Calculated properties

CdMgAl₄O₈ in F-43m by PBEsol → theoretical smallest valence-to-conduction band gap at the same k-point 3.428 eV
Hf2ZrTiS8 in P2/m by PBE+D3(BJ) → theoretical smallest valence-to-conduction band gap at the same k-point 0.330 eV
perovskite KMgF3 in Pm-3m, +1.5% uniaxial strain along [110] by PBE+D4 → theoretical smallest valence-to-conduction band gap at the same k-point 7.103 eV
zirconium disulfide (ZrS₂), two-dimensional structure, -0.75% biaxial strain in its plane by HSEsol → theoretical smallest valence-to-conduction band gap at the same k-point 2.551 eV
CdPbSe2 in P3m1 by PBE → theoretical smallest valence-to-conduction band gap at the same k-point 1.664 eV
lead telluride (PbTe), two-dimensional structure by HSE06@PBE → theoretical smallest valence-to-conduction band gap at the same k-point 1.519 eV
cubic SrTiO3 in Pm-3m, +2.4% biaxial strain in the (110) plane by GW (G0W0 from PBE) → theoretical smallest valence-to-conduction band gap at the same k-point 3.365 eV [observed: unstrained SrTiO3 (Pm-3m): smallest direct gap 3.74 eV (photoelectrolysis quantum efficiency)]
Al2InGa3As6 in P31m, +1.6% biaxial strain in the (0001) plane by HSE06@PBE → theoretical smallest valence-to-conduction band gap at the same k-point 0.952 eV
α-quartz silica by HSE06@PBE → theoretical smallest valence-to-conduction band gap at the same k-point 8.025 eV [observed: SiO2 (P42/mnm): optical gap 8.75 eV (single crystal, 290 K, optical absorption threshold)]
Pb₂LaTaO₆ in C2/m by PBEsol → theoretical smallest valence-to-conduction band gap at the same k-point 1.882 eV
GeSi2N4 in Pm, at 4.5 GPa by HSE06@PBE → theoretical smallest valence-to-conduction band gap at the same k-point 5.589 eV
LiAgP2S6 in C2 by GLLB-SC → theoretical smallest valence-to-conduction band gap at the same k-point 2.789 eV
PbFCl-type yttrium oxychloride, +1.12% shear strain between [001] and [100] by GW (G0W0 from PBE) → theoretical smallest valence-to-conduction band gap at the same k-point 6.834 eV
willemite-II silicon nitride, at 6 GPa by PBE0@PBE → theoretical smallest valence-to-conduction band gap at the same k-point 6.516 eV [observed: Si3N4 (Fd-3m) at ambient pressure: band gap 4.85 eV (powder, soft X-ray emission and absorption)]
SrAl₂TiO₆ in R32, at 6 GPa by PBE0 → theoretical smallest valence-to-conduction band gap at the same k-point 4.021 eV
Li₄SrSe₂I₂ in P4/mmm, +4.5% shear strain between [001] and [100] by HSE06@PBE → theoretical smallest valence-to-conduction band gap at the same k-point 3.080 eV
SrCaTiSnO₆ in Pmmm, at 5 GPa by PBEsol → theoretical smallest valence-to-conduction band gap at the same k-point 3.149 eV
beta-GaS in P63/mmc, +0.8% biaxial strain in the (0001) plane by HSE06@PBE → theoretical smallest valence-to-conduction band gap at the same k-point 2.319 eV [observed: unstrained GaS (P63/mmc): smallest direct gap 3.05 eV]
titanium dioxide (TiO₂) in P4₂/nmc, at 16 GPa by GFN1-xTB (tight binding) (remark: doubtful: it relaxed to a cell whose proportions differ from the given one's by over 8%) → theoretical smallest valence-to-conduction band gap at the same k-point 2.011 eV [observed: TiO2 (anatase, I41/amd) at ambient pressure: smallest direct gap 3.98 eV (experiment quoted from earlier work)]
19H-silicon carbide, +3% uniaxial strain along [0001] by HSE06@PBE → theoretical smallest valence-to-conduction band gap at the same k-point 4.115 eV [observed: unstrained SiC (cubic, F-43m): smallest direct gap 6.0 eV (300 K)]
rutile FeF2 in P42/mnm by PBE → theoretical smallest valence-to-conduction band gap at the same k-point 0.384 eV
InScAl₂O₆ in I-42m, on the lattice of YScAl2O6 by HSE06 → theoretical smallest valence-to-conduction band gap at the same k-point 3.045 eV
InAl₂N₃ in P3m1, +1% uniaxial strain along [11-20] by GLLB-SC → theoretical smallest valence-to-conduction band gap at the same k-point 2.199 eV
SrPbTi₂O₆ in P4/mmm, +1% biaxial strain in the (001) plane by PBE → theoretical smallest valence-to-conduction band gap at the same k-point 1.974 eV